At the HISS level, YZrTiNi9 (space group R3m) (+2% biaxial strain in the (0001) plane) shows a density of states within about 0.4 eV of the Fermi level of 0.589 states/eV per atom.
At the PBEsol+D3(BJ) level, tetragonal Cd4BeSe5 (space group I-4) shows a mean electron effective mass of 0.09 m_e.
According to r²SCAN, Y3PdCd2 (space group P4/mmm) has a volume of 24.4 Å³/atom.
At the SevenNet-0 (machine-learned potential) level, orthorhombic Rh10VMn (space group Imm2) (remark: not the ground state) shows a volume of 14.0 Å³/atom.
At the MACE-MPA-0 (machine-learned potential) level, orthorhombic AlNi6Mg5 (space group Immm) (remark: without LO-TO splitting) shows a highest zone-center phonon frequency of 303 cm-1.
At the SCAN level, hexagonal AlNb4GeC2 (space group P-6m2) shows a density of states within about 0.2 eV of the Fermi level of 0.354 states/eV per atom.
At the r²SCAN level, tetragonal Co4TiZrSc2 (space group P4/mmm) (+3.6% biaxial strain in the (100) plane, other dimensions held) (remark: doubtful) shows a net magnetic moment of 0.28 μB/atom.
At the LDA level, tetragonal Al4InP4As (space group I-4) shows a theoretical band gap of 1.48 eV.
At the HSE06 level, trigonal PtNiO4 (space group P-3m1) (-3% uniaxial strain along [0001]) shows a mean electron effective mass of 1.09 m_e.
According to LDA, tetragonal Zn2PbMgSe4 (space group I-42m) has a mean electron effective mass of 0.65 m_e.
According to vdW-DF-cx, orthorhombic NiCo3Ta4 (space group Amm2) has a density of states within about 0.2 eV of the Fermi level of 0.884 states/eV per atom.
At the r²SCAN level, orthorhombic InAl2As3 (space group Cmc2_1) (+1.5% uniaxial strain along [001], other dimensions held) shows a theoretical smallest direct gap of 1.568 eV.
At the r²SCAN level, orthorhombic Sn3TiO8 (space group Immm) (+2% biaxial strain in the (001) plane, other dimensions held) shows a hole mass (harmonic mean over directions) of 1.616 m_e, an energy relative to the unstrained cell of 15.62 meV/atom and a mean in-plane stress, positive in tension of 10.68 GPa.
According to HSE12, LuMg2La (space group Fm-3m) has a density of states within about 0.2 eV of the Fermi level of 0.724 states/eV per atom and a mean Fermi velocity of 5.198 10⁵ m/s.
According to PET-OMat-S (machine-learned potential), HfZrV2O8 (space group P422) has a lowest optical phonon at the zone centre (negative if imaginary) of -104.9 cm⁻¹.
According to r²SCAN, tetragonal CrK2Cl2Br2 (space group I4/mmm) has a net magnetic moment of 0.57 μB/atom.
According to HSE06, BeHg6Te7 (space group R3) has a mean electron effective mass of 0.03 m_e.
According to PET-MAD-S 1.6 (machine-learned potential), trigonal Al3Pt2 (space group P-3m1) (-1% uniaxial strain along [11-20]) has a volume of 15.9 Å³/atom.
According to r²SCAN, ZrP12 (space group Fm-3m) has a density of 3.025 g/cm³, a mean distance to the nearest neighbour of 2.230 Å, a lattice constant a of 10.05 Å and a mean distance from the P site to its 5 nearest neighbours of 2.423 Å.
At the PBEsol level, orthorhombic Ge2HfSiO8 (space group Pmmm) shows a hole mass (harmonic mean over directions) of 1.740 m_e, a shear modulus (Hill average) of 127.6 GPa, a Young's modulus (Hill average) of 325.9 GPa, a Poisson's ratio (Hill average) of 0.277, a longitudinal speed of sound in a polycrystal of 7.871 km/s and a transverse speed of sound in a polycrystal of 4.372 km/s.
At the PBEsol+D3(BJ) level, zinc-blende AlAs shows a theoretical band gap of 1.33 eV. Experiment gives AlAs (F-43m) a band gap of 2.16 eV.
According to r²SCAN, monoclinic BiIn2LaSe4 (space group P2/m) (+2.4% biaxial strain in the (010) plane) has a volume of 31.6 Å³/atom.
At the r²SCAN level, orthorhombic Sn3Si6C (space group Imm2) (+1% biaxial strain in the (001) plane) shows a lattice constant a of 3.945 Å, a lattice constant b of 3.967 Å, a lattice constant c of 28.12 Å, a density of 4.050 g/cm³, a mean distance to the nearest neighbour of 2.356 Å and a shortest distance from Sn to its first shell of neighbours of 2.315 Å.
According to r²SCAN, monoclinic Al16RhCuRu6 (space group C2/m) (+2% biaxial strain in the (001) plane) has a longest distance from Cu to its first shell of neighbours of 3.236 Å and a strain normal to the (001) plane of -1.749 %.
According to rVV10, CaVMnP2 (space group I-4m2) (remark: doubtful: it relaxed to a cell whose proportions differ from the given one's by over 8%; without LO-TO splitting) has a highest zone-center phonon frequency of 366 cm-1.
According to SevenNet-0 (machine-learned potential), monoclinic CoHf2Ge (space group P2_1/m) (remark: doubtful: it relaxed to a cell whose proportions differ from the given one's by over 8%) has a lowest optical phonon at the zone centre (negative if imaginary) of 66.91 cm⁻¹.
At the r2SCAN+D3(BJ) level, cubic SiCl4 (space group I-43m) (at 0.5 GPa) shows a theoretical band gap of 6.33 eV.
At the mBEEF level, TaC (space group F-43m) shows a theoretical band gap of 0.00 eV.
At the HSE06 level, tetragonal Al3Rh3PtCo (space group P4mm) shows an elastic constant C44 of 125.2 GPa, a Poisson's ratio (Hill average) of 0.274, a longitudinal speed of sound in a polycrystal of 6.029 km/s, a transverse speed of sound in a polycrystal of 3.364 km/s and an elastic Debye temperature of 474.4 K.
According to HSE06@PBE, a sheet of CdBr2 (on the lattice of CdCl2) has an electron affinity of 3.34 eV.
According to PBEsol+SOC, InAl5P2As4 (space group P3m1) (-1.5% biaxial strain in the (0001) plane, other dimensions held) has a hole mass (harmonic mean over directions) of 0.247 m_e.
According to LDA, trigonal Cs3ClBr2 (space group P-3m1) (remark: without LO-TO splitting) has a highest zone-center phonon frequency of 138 cm-1.